Calculated properties

AuSn2 in Pbca, (100) surface, 6.9 Å film by DFT-PBEsol → mean distance to the nearest neighbour 2.720 Å, distance between the film's outermost nuclei 5.293 Å, shortest distance between two atoms 2.697 Å
Sn-In compound SnIn in C2/m, no. 12 by PBEsol+SOC → density of states within about 0.2 eV of the Fermi level 0.468 states/eV per atom, mean Fermi velocity 12.82 10⁵ m/s
Al2AsP in P-4m2, no. 115, neutral vacant arsenic site, 32-atom cell, from the pure elements by SevenNet-l3i5+D3(BJ) (machine-learned potential) → formation energy 3.62 eV
TiSnSe4 (titanium tin selenide) in C2/m, no. 12, atomically thin sheet, 2 layers by DFT-PBEsol → density of states within about 0.2 eV of the Fermi level 0.226 states/eV per atom
Nb-Ni-Al compound NbNiAl2 in I-4m2, no. 119, (100) facet, 9.4 Å film by DFT-r2SCAN (remark: doubtful: it includes the strain energy of another functional's geometry) → surface energy 1.93 J/m²
Ge3Si11 in R3m, no. 160, neutral vacant silicon site (site 9 of 11), 42-atom cell, Si-rich by DFT-PBEsol → formation energy 2.60 eV
LaCeO3 (lanthanum cerium oxide) in P3m1, no. 156, neutral vacant lanthanum site, 30-atom cell, from the pure elements by MACE-MPA-0+D3(BJ) (machine-learned potential) → formation energy 3.79 eV
Ga3As2Bi in I-4m2, no. 119, (100) facet, 4.2 Å film by DFT-PBE → ionization potential 4.39 eV
Au-Ag-Sn compound Au2Ag7Sn3 in Amm2, no. 38 by DFT-r2SCAN (remark: doubtful: it includes the strain energy of another functional's geometry) → formation energy 0.11 eV per atom
Ca2OsH6 in Fm-3m by DFT-PBE → volume 10.6 Å³ per atom
cobalt antimony sulfide in P213, no. 198, (001) facet, 8.6 Å film by DFT-PBEsol → ionization potential 4.76 eV
GaSe in C2/m by r2SCAN+D3(BJ) → volume 25.1 Å³ per atom [measured: GaSe (P63/mmc): volume = 24.13 Å³/atom (diffraction)]
β-mercury sulfide, (110) facet, 22.9 Å film by LAK → ionization potential 5.83 eV [measured: HgS (phase not stated): ionisation energy = 5.9 eV (photoelectric threshold)]
Sr2PdO3 (strontium palladium oxide) in Immm, no. 71, neutral strontium interstitial, 30-atom cell by DFT-r2SCAN → largest shift of a host atom 0.603 Å
TaNbAsP in Imm2, no. 44, (010) facet, 6.8 Å film by DFT (LDA) → density of states within about 0.2 eV of the Fermi level 0.645 states/eV per atom
TaPtS3Se in Pm, no. 6, atomically thin sheet, 2 layers by PBE+D3(BJ) → mean distance to the nearest neighbour 2.431 Å, height between the outermost atoms 9.041 Å, mean spacing of the layers 5.776 Å
LiTi3Se6 in P-3m1, neutral Ti vacancy (site 1 of 2), 30-atom cell, from the pure elements by PBE+D3(BJ) → formation energy 4.61 eV
Al4PAs2Sb in Cm, no. 8 by SevenNet-0 (machine-learned potential) → formation energy -0.43 eV per atom
LaCu2InO4 (lanthanum copper indium oxide) in C2/m, no. 12, (010) facet, 9.1 Å film by DFT-HSE06 → electron affinity 2.33 eV
Fe-Pt-Ni compound Fe5PtNi4 in P4/mmm, no. 123, (110) facet, 3.6 Å film by DFT-PBEsol → density of states within about 0.2 eV of the Fermi level 1.061 states/eV per atom, spin polarisation near the Fermi level -58.93 %, largest spin moment on one atom 2.915 μB
Ta3NbC2N2 in I4/mmm by PET-OMAD-S (machine-learned potential) → formation energy -0.90 eV per atom
α-tungsten diphosphide by vdW-DF2 (remark: doubtful: it includes the strain energy of another functional's geometry) → formation energy -0.02 eV per atom
sodium orthovanadate in I-42m, no. 121, zirconium at the vanadium position, 1 in 4 by DFT-r2SCAN (remark: doubtful) → substitution energy 2.13 eV
Zn4TeSe3 in P-43m, neutral Te-on-Se antisite, 32-atom cell, from the pure elements by DFT-PBE → formation energy 0.55 eV
SnGe7Si2 in R3m, no. 160, gallium at the silicon position (next to 4 Ge), 25% Ga by GFN1-xTB (tight binding) → density of states within about 0.4 eV of the Fermi level 0.157 states/eV per atom
Na3As-type lithium phosphide, cadmium at the lithium position (9-fold site), under +2% of biaxial strain in the (0001) plane, 1 in 54 by WC → computed widest gap near the Fermi level 0.465 eV, computed gap between filled and empty levels 0.000 eV
Zr2N2O in P21/m, no. 11, neutral vacant oxygen site, 40-atom cell, from the pure elements by r2SCAN+rVV10 (remark: doubtful) → formation energy 4.95 eV
3R graphite (carbon), atomically thin sheet, 2 layers by DFT-r2SCAN (remark: doubtful) → work function 4.35 eV [measured: C (graphene, P63/mmc): work function = 4.34 eV (monolayer, film)]
CdHgSSe in R3m, no. 160, arsenic at the selenium position, 1 in 7 by DFT-PBEsol (remark: doubtful) → net spin moment of the cell 0.499 μB, largest spin moment on one atom 0.092 μB
NiSePS2 in C2, no. 5, atomically thin sheet, 2 layers by PBE+D3(BJ) → work function 5.07 eV
MgCdCl4 (magnesium cadmium chloride) in C2/m, no. 12, atomically thin sheet, 1 layer by PBE+D3(BJ) → cleavage energy 0.19 J/m²
wurtzite magnesium oxide in P63mc, no. 186, (10-10) facet, 11.4 Å film by DFT-HSE06 → computed band gap 4.36 eV [measured: bulk MgO (Fm-3m): band gap = 7.8 eV (direct)]